Computed values

We ran PET-OMat-S (machine-learned potential) on NiCu2 (P-3m1, trigonal) and found that its atomic volume is 11 Å³ per atom.
We ran MS1 on the neutral silver vacancy (VAg) (10-fold site) in SrAg8Ga4 (C2/m, monoclinic) (26-atom cell, from the pure elements) (remark: doubtful: it includes the strain energy of another functional's geometry) and found that its defect formation enthalpy ΔH_f is 0.8 eV.
When the (11-20) face of SrRuFeO6 (P312, trigonal) (5.0 Å film) is calculated with DFT (r2SCAN), the ⟨d_NN⟩ is 1.848 Å, the geometric slab thickness excluding atomic radii is 5.970 Å and the smallest interatomic separation is 1.648 Å.
When neutral antisite gold on the nickel sublattice (AuNi) (site 2 of 3) in Ni3Au3InSn5 (P3m1, trigonal) (36-atom cell, from the pure elements) is calculated with hybrid DFT (HSE06) (remark: doubtful: it includes the strain energy of another functional's geometry), the defect formation enthalpy ΔH_f is 0.6 eV.
When the neutral oxygen vacancy (VO) in AgNCO (R-3, rhombohedral) (24-atom cell, from the pure elements) is calculated with DFT (r2SCAN), the defect formation enthalpy ΔH_f is 0.2 eV.
We ran hybrid DFT (HSE06) on a neutral Te vacancy (site 3 of 4) in CdZn5Te6 (R3) (24-atom cell) and found that its mean outward relaxation of the nearest neighbours around the defect is 0.009 Å and its maximum atomic displacement in the host lattice is 1.450 Å.
When Sc6Sb2P (P-62m, hexagonal) is calculated with PET-OMat-S (machine-learned potential), the elastic stiffness c44 is 60.23 GPa and the VRH Poisson's ratio is 0.245.
When MnV2S6 (C2/m, monoclinic) is calculated with r2SCAN+D3(BJ), the net magnetic moment μ is 0.5 μB/atom.
When neutral antisite zirconium on the nickel sublattice (ZrNi) (6-fold site) in LaZrNi8B2 (P6/mmm, hexagonal) (36-atom cell) is calculated with r2SCAN+rVV10, the density of electronic states g(E) within roughly 0.4 eV on either side of the Fermi level is 0.539 states/eV per atom.
We ran DFT (r2SCAN) on O substituting for N (site 2 of 4) in HfZr4CN4 (I4mm) (1 in 20) and found that its lattice parameter along the a axis is 3.251 Å, its lattice parameter c is 23.03 Å, its mean distance between the dopant and its 6 nearest neighbours is 2.368 Å and its ΔV/V (per-atom volumes) is 0.021 %.
We ran DFT (r2SCAN) on the neutral indium vacancy (VIn) (site 1 of 3) in ordered Sc0.125In0.75Ga0.125N (C2/m, monoclinic) (32-atom cell) and found that its mean outward relaxation of the nearest neighbours around the defect is 0.128 Å and its maximum atomic displacement in the host lattice is 0.633 Å.
When an indium dopant on a lead site (InPb) in Rb2PbTe2 (Ibam, orthorhombic) (1 in 6) is calculated with HLE16 (remark: doubtful), the computed widest band gap in the vicinity of the Fermi level is 0.886 eV.
When neutral antisite copper on the titanium sublattice (CuTi) in ordered Zr0.5Ti0.5PdCuAl (P-4m2, tetragonal) (32-atom cell) is calculated with DFT (r2SCAN), the mean outward relaxation of the nearest neighbours around the defect is -0.049 Å and the maximum atomic displacement in the host lattice is 0.371 Å.
We ran r2SCAN+D3(BJ)-ATM on the (0001) surface of TiAl (R-3m) (9.1 Å film) and found that its surface energy per unit area is 0.9 J m-2.
We ran hybrid DFT (HSE06) on the (010) face of Fe5Ir (Cmmm, orthorhombic) (17.3 Å film) and found that its density of electronic states g(E) within roughly 0.2 eV on either side of the Fermi level is 0.313 states/eV per atom, its spin polarization around the Fermi energy is -12.22 % and its highest spin moment of any atom is 3.465 μ_B.
When the (10-11) face of Pd2NiSn4 (R-3m, rhombohedral) (14.4 Å film) is calculated with hybrid DFT (HSE06), the density of electronic states g(E) within roughly 0.2 eV on either side of the Fermi level is 0.374 states/eV per atom.
We ran optB86b-vdW on an arsenic dopant on a silicon site (AsSi) (site 2 of 2) in Pd2Si (P31m, trigonal) (1 in 9) (remark: doubtful: it includes the strain energy of another functional's geometry) and found that its ΔE_sub is 0.7 eV.
When neutral antisite platinum on the cobalt sublattice (PtCo) in Co2Pt (I4/mmm, tetragonal) (27-atom cell, Pt-rich) is calculated with hybrid DFT (HSE06) (remark: doubtful: it includes the strain energy of another functional's geometry), the defect formation enthalpy ΔH_f is -0.7 eV.
When the (100) surface of ZrAu2Al2 (P4/nmm) (8.1 Å film) is calculated with HISS (remark: doubtful: it includes the strain energy of another functional's geometry), the surface energy per unit area is 1.6 J m-2.
When the (10-10) face of Y2Rh3Si (P63/mmc, hexagonal) (14.2 Å film) is calculated with hybrid DFT (HSE06) (remark: doubtful: it includes the strain energy of another functional's geometry), the surface energy per unit area is 1.7 J m-2.
We ran r2SCAN+rVV10 on the (100) surface of Cs2NiCl5 (I4mm) (18.0 Å film) and found that its highest spin moment of any atom is 0.853 μ_B.
We ran hybrid DFT (HSE06) on the (10-10) surface of Pb4S2SeTe (R-3m) (3.7 Å film) and found that its valence band maximum below the vacuum level is 4.7 eV.
We ran DFT (r2SCAN) on a hafnium dopant on a titanium site (HfTi) in Ti2CoPd (P4/mmm, tetragonal) (1 in 16) (remark: doubtful) and found that its lattice parameter along the a axis is 2.903 Å, its lattice parameter c is 6.906 Å, its mean distance between the dopant and its 12 nearest neighbours is 2.826 Å and its ΔV/V (per-atom volumes) is 0.788 %.
We ran BEEF-vdW on the (001) face of Pt6Cu5As (Immm, orthorhombic) (11.8 Å film) and found that its work function is 5.3 eV.
We ran DFT (PBEsol) on a thin film exposing the (110) face of SrSc4Zn5 (about 7 Å thick (on the ordered crystal's own axes)) and found that its density of electronic states g(E) within roughly 0.2 eV on either side of the Fermi level is 0.925 states/eV per atom.
We ran WC on neutral antisite silicon on the germanium sublattice (SiGe) (4-fold site) in ordered SnGe1.5Si0.5N4 (Imm2, orthorhombic) (28-atom cell, from the pure elements) (remark: doubtful: it includes the strain energy of another functional's geometry) and found that its defect formation enthalpy ΔH_f is -2.0 eV.
When MnSb2Te4 (P-1, triclinic) is calculated with r2SCAN0 (remark: not the ground state; doubtful: it relaxed to a cell whose proportions differ from the given one's by over 8%), the computed widest band gap in the vicinity of the Fermi level is 1.872 eV, the computed HOMO-LUMO gap is 1.872 eV and the highest spin moment of any atom is 4.706 μ_B.
When MgAu3Zn4 (C2/m, monoclinic) is calculated with hybrid DFT (HSE06) (remark: doubtful: it includes the strain energy of another functional's geometry), the E_form is -0.3 eV/atom.
When the neutral niobium vacancy (VNb) (site 5 of 5) in Nb14ZnSn (P4/mmm, tetragonal) (32-atom cell, from the pure elements) is calculated with DFT (PBEsol), the defect formation enthalpy ΔH_f is 2.4 eV.
We ran DFT (r2SCAN) on chalcopyrite AgAlTe2 and found that its atomic volume is 31 Å³ per atom. Experimentally, AgAlTe2 (I-42d) has a volume of 29.31 Å³/atom (diffraction).
We ran hybrid DFT (HSE06) on the neutral nitrogen vacancy (VN) (site 3 of 4) in ordered Sc0.875Al0.125N (Pmmm, orthorhombic) (32-atom cell, from the pure elements) (remark: doubtful: it includes the strain energy of another functional's geometry) and found that its defect formation enthalpy ΔH_f is 4.0 eV.
We ran Stillinger-Weber (force field) on Hg3Zn3Se4Te2 (Cm, monoclinic) and found that its atomic volume is 27 Å³ per atom.